Calculated properties

Ti at the Cu(111)/Ta2N(0001) coincidence interface (trigonal Ta2N, Ta-terminated), interfacial solute density of one atom per 0.72 nm², 13:9 surface cells in coincidence at 13.9°, Ta2N side strained by -1.2% and -1.2%
functional: RPBE
remark: the same calculation in r2SCAN missed its lab check; an idealized interface, with no sites tried inside the Ta2N; the conductor would break within itself first
change in Griffith work of interfacial separation per solute atom (Rice-Wang, negative if embrittling), solute on the Ta2N fracture surface: 0.59 eV

W(110) (clean surface), reaction MoOCl4 → MoOCl3* + Cl* at a full inhibitor layer of 3-hexyne (bound by hexyne → C6H9* + ½ H2; 3.4 per nm²), in-plane cell area 1.48 nm²
functional: r2SCAN+rVV10
remark: not checked against measurements; its electronic state is in doubt; the adsorbed precursor is ionized, so this holds only at about one per cell
ETS − EIS, with the adsorbed state as initial state (IS): 1.22 eV

Pt3Al (space group P4/mbm)
functional: RPBE//rev-vdW-DF2
heat of formation: -0.7 eV atom⁻¹
measured: formation enthalpy -280 kJ/mol, or -0.7255 eV/atom (quoted from the de Boer 1988 and Pretorius 1991 compilations)

4H-SiC (space group P63mc), interstitial F, 4H polytype, charge +1, atom: C with 1 F at 1.50 Å and 3 Si at 1.86 to 1.88 Å, 1.5 Å from the defect
functional: r2SCAN
QTAIM atomic charge of C in the ground state: -1.54 e
defect-induced change in the Bader charge on carbon: 1.19 e

amorphous InGaZnO4 of low density (5.53 g/cm³), O atom (bonded to 1 In, 1 Ga and 2 Zn; 2.78 Å from the defect) at an O vacancy holding one H (charge -1; as H on metal; the missing O was bonded to 1 Ga and 3 Zn; nearest metals Zn at 2.0 Å, Ga at 2.2 Å, Zn at 2.5 Å, Zn at 2.5 Å and Zn at 2.7 Å)
functional: r2SCAN
remark: not checked against measurements; a learned potential made the glass; it may ionize in a larger cell; metals trap two of the electrons, and in HSE06 such forms are almost never as stable as charge +1; without the cell's charged background, about 0.2 eV higher per unit of positive charge; with the core hole its sign may differ
initial-state chemical shift of the O 1s binding energy from its mean in the defect-free film: 0.32 eV
initial-state O 1s core-level binding energy shift relative to the same atom in the defect-free structure: 0.31 eV

amorphous Ga2O3 (a-Ga2O3), O atom (of a hydroxyl; neighbours Ga at 1.86 Å (which has 4 O), Ga at 1.96 Å (5 O); H at 0.994 Å; 0.99 Å from the defect) at interstitial H (charge +1; as a hydroxyl; nearest metals Ga at 2.4 Å, Ga at 2.5 Å, Ga at 2.6 Å, Ga at 2.7 Å and Ga at 3.2 Å), 1 eV broadening, energies calibrated against the measured ZnO peak
functional: r2SCAN with half a core hole
remark: not checked against measurements; a learned potential made the glass
O K-edge absorption cross section at the 1st of 2 peaks: 0.93 Mb
absolute height of the 2nd of 2 peaks in the oxygen K-edge absorption spectrum: 1.22 Mb

amorphous In-Ga-Zn-O (In:Ga:Zn = 1:3:2), O atom (bonded to 2 In and 2 Ga at 1.84 to 2.61 Å), quenched sample no. 1, free of defects
functional: LAK on r2SCAN geometries
remark: such values missed their lab check; a learned potential made the glass
electric quadrupole coupling constant C_Q of the O-17 nucleus: 5.21 MHz

Bi substituting for Cu at the Σ5 (310)[001] symmetric tilt grain boundary in fcc Cu, one Bi atom per 0.20 nm² of boundary, pulled along its normal at 0 K with the lateral lattice held, 40-site bicrystal 3.6 Å across at its narrowest with boundaries 12 Å apart, strain counted from the clean bicrystal's length, tension positive
functional: r2SCAN
normal stress σ at a strain of 0%: -8.5 GPa
normal stress σ at a strain of 3%: -2.6 GPa
normal stress σ at a strain of 6%: 2.2 GPa
normal stress σ at a strain of 9%: 6.0 GPa
normal stress σ at a strain of 12%: 8.8 GPa
normal stress σ at a strain of 15%: 10.9 GPa

CH3NC(CH3)NC adsorbed on Al/Ni-terminated NiAl(110)
functional: rev-vdW-DF2
remark: this method missed its lab check
formation energy w.r.t. CH4(g) + NH3(g) + H2(g): 4.82 eV

bimolecular gas-phase insertion step SiCl2 + Al(CH3)2Cl → Al(SiCl2CH3)(CH3)Cl
functional: ωB97X-D3(BJ)
reacting Al-C bond length in reactant 1: 1.94 angstrom
Mayer's bond order for the reacting aluminum-carbon bond in the first-listed reactant: 1.10
q_Hirshfeld(Al) in the first reactant: 0.58 e

NH3 on α-cristobalite SiO2 (101) with 4.9 CH3 groups bonded to Si per square nanometre, molecular adsorption, coverage 0.61 nm⁻²
functional: ωB97M-V//r2SCAN+rVV10
remark: not checked against measurements
adsorption energy (negative if bound): -0.28 eV

gas-phase reaction [InMe2(vinyl)]2 → 2 InMe2(vinyl)
functional: a collision-limit estimate on CCSD(T)//PBE0-D3(BJ)
remark: not checked against measurements
upper limit of log10 k∞ (k∞ in s⁻¹) at 200 °C: 10.3
upper limit of log10 k∞ (k∞ in s⁻¹) at 300 °C: 11.9
upper limit of log10 k∞ (k∞ in s⁻¹) at 400 °C: 13.0